At the GGA-PBE level, CaCu3Ru4O12 [Im-3] shows a crystallographic density D_x of 6.599 g cm⁻³, a mean nearest-neighbor separation of 1.983 Å, a cell parameter a of 7.466 Å and a mean distance between the calcium site and the 12 closest atoms of 2.628 Å. In the lab, it shows a = 7.421 Å (295 K, powder X-ray diffraction).
At the rigid-ion Morse (force field) level, Ti2NiCoO6 [R3] (uniaxially strained by +2.4% along [0001]) (remark: not the ground state) shows a mean atomic volume of 11 Å3/atom.
According to LDA, Al3NP2 [P3m1] (-1.5% (0001) biaxial strain) has a mean atomic volume of 16 Å3/atom.
At the r²SCAN level, Fe3Co5Pt8 [Amm2] shows a computed bandgap energy of 0.0 eV.
At the GGA-PBE level, K4OI2 [I4/mmm] (-2% biaxial strain in the (100) plane) shows a c of 17.38 Å, a crystallographic density D_x of 2.864 g cm⁻³, a mean nearest-neighbor separation of 2.881 Å, a d_min(I–first shell) of 3.554 Å, a longest I–X distance (X = first-shell neighbor) of 3.772 Å and an out-of-plane strain normal to (100) of 1.020 %.
At the GGA-PBE level, BeCdSSe [P3m1] shows a bulk modulus B_0 of 57 GPa.
According to GGA-PBEsol, ZnTe (zinc telluride) [P6422] (remark: without LO-TO splitting) has a highest-frequency Γ mode without LO–TO splitting of 203 1/cm. In experiments on ZnTe (zinc blende, F-43m), the highest zone-centre phonon is 177 cm⁻¹ (single crystal, 300 K, off-resonance Raman).
At the RPBE level, AlScN2 [R-3m] (remark: doubtful: it includes the strain energy of another functional's geometry) shows a formation enthalpy of -1.3 eV per atom.
At the PBE+D3(BJ) level, GaTe (gallium(II) telluride) [P63/mmc] (at the lattice parameters of GaSe) shows a density of states within about 0.2 eV of the Fermi energy of 0.045 states/eV per atom.
According to PET-OMat-S (machine-learned potential), GeGa2S4 [I-4m2] has a formation enthalpy of -0.3 eV per atom.
According to r²SCAN, AlGaIn2O6 [R3] has a CBM effective mass of 0.26 m_e.
According to HSE, MgCdSSe [R3m] has a computed bandgap energy of 2.4 eV.
According to LDA, Ni6GeSi2 [P31m] (at the lattice parameters of Pd6GeSi2) (remark: doubtful) has a density of states within about 0.2 eV of the Fermi energy of 0.357 states/eV per atom.
According to GGA-PBE, NiPtFe2 [Cmmm] (-2% (010) biaxial strain) has a density of states within about 0.2 eV of the Fermi energy of 0.627 states/eV per atom, a spin polarization around the Fermi energy of -33.61 % and a maximum site-projected spin moment of 2.696 μB.
According to GFN1-xTB (tight binding), zincblende gallium(III) nitride (uniaxially strained by +1.5% along [111]) has a strain energy of 1.507 meV/atom and an applied uniaxial stress (σ > 0 for tension) of 2.478 GPa.
At the GGA-PBE level, Ir3LaSi2 [P6/mmm] (-2% (0001) biaxial strain) shows a mean atomic volume of 17 Å3/atom.
According to GGA-PBEsol, Nb6TaN7 [R-3] (at p = 9 GPa) has a mean atomic volume of 10 Å3/atom.
According to PET-OMat-S (machine-learned potential), BaAl4 [I4/mmm] (at 4 GPa) (remark: without LO-TO splitting) has a highest-frequency Γ mode without LO–TO splitting of 345 1/cm.
According to MACE-MPA-0 (machine-learned potential), LiCo6B4 [P-6m2] has an elastic constant C44 of 121.1 GPa, a Poisson's ratio ν_H in the Hill approximation of 0.299, a longitudinal sound speed in the polycrystalline material of 7.115 km/s, a speed of sound (shear waves, polycrystal) of 3.808 km/s and a Debye temperature derived from elastic moduli of 612.7 K.
According to MACE-MPA-0 (machine-learned potential), OsSi [Pm-3m] (+1.5% shear strain between [110] and [001]) (remark: without LO-TO splitting) has a highest-frequency Γ mode without LO–TO splitting of 217 1/cm.
According to GW (G0W0@PBE), AlLaH6 [R-3m] (+1% (0001) biaxial strain) has a computed lowest direct bandgap of 4.630 eV.
At the WC level, wurtzite cuprous iodide (uniaxially strained by +0.8% along [0001]) shows a mean atomic volume of 27 Å3/atom. Measurements on unstrained CuI (P63mc) find a volume of 28.51 Å³/atom (diffraction).
At the GGA-PBEsol level, PdPtSi2 [Pmn21] shows a mean atomic volume of 15 Å3/atom.
According to rigid-ion Morse (force field), BaSrZr2O6 [Fm-3m] (-1.6% biaxial strain in the (001) plane) has a strain energy of 10.81 meV/atom and a half-trace of the in-plane stress tensor (compression negative) of -7.750 GPa.
At the LDA (VWN) level, cubic cesium lead tribromide shows a CBM effective mass of 0.21 m_e.
According to GGA-PBEsol, HfO2 (hafnium dioxide) [Pbcn] has an energy relative to the Pa-3 phase of -118.3 meV/atom.
According to PBEsol+D3, SiGe2N4 [P21/m] (at p = 4 GPa) has a computed bandgap energy of 3.1 eV.
At the r²SCAN level, olivine LMP (uniaxially strained by +1.5% along [001]) (remark: not the ground state) shows a computed bandgap energy of 3.1 eV.
At the GGA-PBEsol level, In2Ga3P5 [R3m] shows a computed bandgap energy of 0.8 eV. In the lab, Ga0.6In0.4P (alloy, F-43m) shows a band gap of 1.85 eV (approximate; 30-35 nm film made by In ion implantation of GaP(111) and annealing).
According to PBE+U, Cr8NiCd3O16 [Cm] has a net magnetic moment μ of 0.1 μB per atom.
At the rev-vdW-DF2 level, WSeTe [R3m] shows a mean atomic volume of 23 Å3/atom.
At the LAK level, InAl3N4 [Cm] (-3% uniaxial strain along [010]) (remark: doubtful) shows a directionally averaged hole effective mass (harmonic mean) of 1.056 m_e.